{"formula": "ZrVSi2O7", "sg": "C2", "case": "spins alternating (010) planes", "xc": "DFT-PBEsol", "maximum local spin moment [μB]": 2.481, "relative energy vs. FM start [meV per V atom]": -6.90}
{"formula": "cubic CsNiF3", "sg": "#221", "xc": "PBEsol+U", "remark": "not the ground state", "maximum local spin moment [μB]": 1.897, "expt.": "CsNiF3 (P63/mmc): ordered moment 2.26 μB (for Ni, neutron diffraction)"}
{"formula": "BiFeO3", "sg": "P4mm", "case": "-1.2% uniaxial strain along [110]", "xc": "PBEsol+U", "maximum local spin moment [μB]": 3.985, "expt.": "BiFeO3 (R3c): ordered moment 3.9 μB (for Fe, give or take 0.2, including the spin that spreads onto neighbouring oxygen, at 5 K, by inelastic neutron scattering, on a single crystal)"}
{"formula": "tetragonal Ti5Co4Al", "sg": "#123", "case": "(110) biaxial strain, ε∥ = -3%, ε⊥ = 0", "xc": "DFT-r2SCAN", "maximum local spin moment [μB]": 1.180}
{"formula": "monoclinic FeAg2ZnO4", "sg": "#10", "case": "spin-parallel state", "xc": "BEEF-vdW", "maximum local spin moment [μB]": 1.757}
{"formula": "γ-MnS", "sg": "P63mc", "case": "spins up-up-down-down", "xc": "PBEsol+SOC", "maximum local spin moment [μB]": 4.211, "maximum absolute local orbital moment [μB]": 0.006, "energy relative to the ferromagnetically initialized state [meV per Mn atom]": -126.3, "expt.": "MnS (wurtzite, P63mc): ordered moment 5 μB (for Mn)"}
{"formula": "Li2MoF6", "sg": "P312", "xc": "MS-B86bl", "maximum local spin moment [μB]": 1.708}
{"formula": "KTmO2", "sg": "R-3m", "xc": "PBEsol+U+SOC", "maximum local spin moment [μB]": 1.775, "maximum absolute local orbital moment [μB]": 2.878}
{"formula": "NaGdO2", "sg": "R-3m", "xc": "DFT-r2SCAN", "maximum local spin moment [μB]": 6.749}
{"formula": "trigonal Rb2LiCrI6", "sg": "#164", "xc": "PBEsol+SOC", "maximum local spin moment [μB]": 3.023, "maximum absolute local orbital moment [μB]": 0.078}
{"formula": "monoclinic Ba2FeCuO4", "sg": "#12", "case": "at p = 4.5 GPa", "xc": "DFT-PBEsol", "maximum local spin moment [μB]": 2.315}
{"formula": "rhombohedral CdMn3Se2Te2", "sg": "#160", "case": "same cell size and shape as CdZn3Se2Te2", "xc": "r²SCAN+rVV10", "maximum local spin moment [μB]": 4.521}
{"formula": "trigonal RaMnTeO6", "sg": "#149", "xc": "DD-r²SCANH", "maximum local spin moment [μB]": 2.958}
{"formula": "C4H12Br4CuN2", "sg": "C2/c", "case": "at 12 GPa", "xc": "r²SCAN+D4", "maximum local spin moment [μB]": 0.466}
{"formula": "monoclinic Cs3RbRhO4", "sg": "#8", "case": "+5.4% [010]/[100] shear strain", "xc": "DFT (LDA)", "maximum local spin moment [μB]": 1.480}
{"formula": "Ba6Ni5O15", "sg": "R32", "case": "at 9 GPa", "xc": "DFT-PBEsol", "maximum local spin moment [μB]": 1.459}
{"formula": "rhombohedral H4MnP3NS6", "sg": "#146", "xc": "DFT-r2SCAN", "maximum local spin moment [μB]": 4.425}
{"formula": "MnBr3", "sg": "R-3", "case": "spins ferromagnetic", "xc": "DFT (LDA)", "maximum local spin moment [μB]": 3.537}
{"formula": "orthorhombic Mn3CdTeO8", "sg": "#43", "xc": "PBE+U", "maximum local spin moment [μB]": 4.570}
{"formula": "orthorhombic CsUTiTe5", "sg": "#51", "case": "(001) in-plane biaxial strain of +2.4%", "xc": "HSEsol", "maximum local spin moment [μB]": 2.176}
{"formula": "trirutile Ta2VO6", "xc": "PBEsol+SOC", "remark": "not the ground state", "maximum local spin moment [μB]": 2.305, "maximum absolute local orbital moment [μB]": 0.055}
{"formula": "monoclinic AgVI4", "sg": "#5", "xc": "DFT-HSE06", "maximum local spin moment [μB]": 1.948}
{"formula": "RbMnBiCl6", "sg": "P312", "xc": "r²SCAN0", "maximum local spin moment [μB]": 4.595}
{"formula": "orthorhombic FeB", "sg": "#63", "case": "spin-parallel state", "xc": "PBEsol+SOC", "maximum local spin moment [μB]": 1.175, "maximum absolute local orbital moment [μB]": 0.020, "expt.": "FeB (Pnma): ordered moment 1.1 μB (for Fe, 4 K, magnetisation)"}